| Formula | Space group | System | measured | Theory | Remark | Result |
|---|---|---|---|---|---|---|
| Ti2MoS4Se2 | - | sheet | - | GGA-PBEsol | doubtful | ionisation energy 6.13 eV |
| ordered In0.8Al0.2P | R3m | +2% [0001] uniaxial strain, lateral dimensions fixed | - | vdW-DF-cx | - | harmonic mean of the directional hole effective masses 0.178 m_0 |
| 15R-ZnS | R3m | -2% biaxial strain in the (0001) plane | unstrained ZnS (hexagonal (C6v)): electron mass 0.28 m_e (single crystal) | LDA | - | electron effective mass m* 0.15 m_0 |
| ordered Cd0.5Zn0.5Se | P-4m2 | - | Cd0.5Zn0.5Se (alloy, F-43m): band gap 2.1 eV (experimental value quoted from Adachi's 2009 compilation) | TASK | - | calculated minimum vertical band gap 2.307 eV |
| Mg6Zn2CN | P4/mmm | -1.6% biaxial strain parallel to (100) | - | GGA-PBE | - | c 8.571 Å; ρ 3.111 g/cm^3; average nearest-neighbor distance 2.316 Å; shortest N–neighbor distance in the first coordination shell 2.114 Å; first-shell N bond distance (max.) 2.201 Å; perpendicular strain ε⊥ along the (100) normal 1.206 % |
| NaVF5 | Pnma | - | - | r²SCAN | - | maximum spin magnetic moment on a single atom 0.980 μ_B |
| rock-salt GaP | Fm-3m | - | - | GGA-PBEsol | doubtful: it includes the strain energy of another functional's geometry | relative energy vs. the sphalerite-type polymorph 341.0 meV/atom |
| ZrS2 | P21/c | +2.4% biaxial strain in the (001) plane | - | GGA-PBEsol | - | first-shell Zr bond distance (max.) 2.715 Å; perpendicular strain ε⊥ along the (001) normal -2.314 % |